DFT results

When orthorhombic ordered Ga0.75Al0.25As0.5P0.5 (space group Pmm2) is calculated with rSCAN, the theoretical smallest direct gap is 1.718 eV. When hexagonal lithium niobite (LiNbO2) (space group P63/mmc) (-1% biaxial strain in the (10-10) plane) is calculated with HISS, the theoretical smallest direct gap is 2.647 eV, the energy difference ΔE with respect to the unstrained lattice is 2.434 meV/atom and the mean in-plane stress σ_∥ (positive = tensile) is -4.200 GPa. Measurements on SnSe2 (CdI2 type, P-3m1) find a smallest direct gap of 1.62 eV (single crystal, 300 K, forbidden direct transitions, optical absorption edge). We ran DD-RSH-CAM on tetragonal tin(IV) selenide (SnSe2) (space group I-42d) and found that its theoretical smallest direct gap is 2.734 eV. We ran rVV10 on monoclinic arsenic sulfoiodide (AsSI) (space group C2/m) and found that its theoretical smallest direct gap is 1.287 eV. When orthorhombic selenium(IV) oxide (SeO2) (space group Pmc21) (+3% uniaxial strain along [010], other dimensions held) is calculated with DD-r2SCANH, the theoretical smallest direct gap is 6.777 eV. We ran HISS+SOC on orthorhombic CaB2S4 (space group Cccm) and found that its theoretical smallest direct gap is 3.770 eV. We ran GW (G₀W₀@r2SCAN) on orthorhombic InGaAlAs3 (space group C2221) and found that its theoretical smallest direct gap is 1.520 eV. When tetragonal ordered CsCaAs0.5P0.5 (space group P4mm) is calculated with DFT-r2SCAN, the theoretical smallest direct gap is 2.113 eV. We ran MVS on RbSnSb (space group R3m) (on the lattice of RbSnAs) and found that its theoretical smallest direct gap is 2.161 eV. We ran DFT-HSE06 on rhombohedral CaSb2SnO6 (space group R3) (+2.25% shear strain between [1-100] and [0001]) and found that its theoretical smallest direct gap is 4.372 eV. Experiment gives unstrained ZnS (zinc blende, F-43m) a band gap of 3.7 eV. We ran evGW0@r2SCAN on 15R-zinc(II) sulfide (+3.6% uniaxial strain along [11-20]) and found that its theoretical smallest direct gap is 3.648 eV. When rhombohedral ordered Mg0.25Zn0.75S0.5Se0.5 (space group R3m) is calculated with MS0 (remark: doubtful: the cell isn't fully relaxed), the theoretical smallest direct gap is 2.064 eV. In experiments on unstrained TiO2 (anatase, I41/amd), the smallest direct gap is 3.5 eV. We ran HISS on TiO2 (space group Pna21) (+1% uniaxial strain along [010]) and found that its theoretical smallest direct gap is 5.753 eV. When unstrained AgGaO2 (β, Pna21) is measured, the band gap is 2.1 eV. When tetragonal silver gallate (AgGaO2) (space group I-42d) (-2.4% uniaxial strain along [110]) is calculated with optB88-vdW (remark: doubtful: the gap is so narrow that the bands may be crossed or inverted), the theoretical smallest direct gap is 0.138 eV. We ran DFT-HSE06 on monoclinic Cd4Mg2Se3STe2 (space group C2) and found that its theoretical smallest direct gap is 1.776 eV. When orthorhombic AgCu2PS4 (space group Pmn21) (+1.6% biaxial strain in the (001) plane, other dimensions held) is calculated with vdW-DF-cx, the theoretical smallest direct gap is 1.186 eV. We ran M08-SO on rhombohedral LaHF2 (space group R3m) and found that its theoretical smallest direct gap is 8.621 eV. Measurements on SiO2 (P42/mnm) find an optical gap of 8.75 eV (single crystal, 290 K, optical absorption threshold). We ran rSCAN on stishovite (silicon dioxide) and found that its theoretical smallest direct gap is 6.229 eV. When rhombohedral ordered Sc0.4In0.2Al0.4N (space group R3m) is calculated with DFT-r2SCAN, the theoretical smallest direct gap is 2.082 eV. When monoclinic Mg6S2Te3Se (space group Cm) is calculated with DFT-PBEsol, the theoretical smallest direct gap is 1.517 eV. When trigonal Ca3Se2Te (space group P-3m1) is calculated with DD-PBE0, the theoretical smallest direct gap is 3.353 eV. When unstrained CuInS2 (chalcopyrite, I-42d) is measured, the band gap is 1.53 eV. When CuAu-ordered CuInS2 (space group P-4m2) (+3% biaxial strain in the (100) plane, other dimensions held) is calculated with TPSSh, the theoretical smallest direct gap is 0.589 eV, the energy difference ΔE with respect to the unstrained lattice is 15.36 meV/atom and the mean in-plane stress σ_∥ (positive = tensile) is 4.195 GPa. When Ga0.25Al0.75N (alloy, wurtzite, P63mc) is measured, the band gap is 5.25 eV (film, 300 K, deep-UV photoluminescence). When rhombohedral ordered Ga0.25Al0.75N (space group R3m) (-2% biaxial strain in the (0001) plane) is calculated with RS-DDH, the theoretical smallest direct gap is 5.098 eV. We ran DFT-HSE06 on tetragonal CaMgS2 (space group P4/mmm) and found that its theoretical smallest direct gap is 3.258 eV.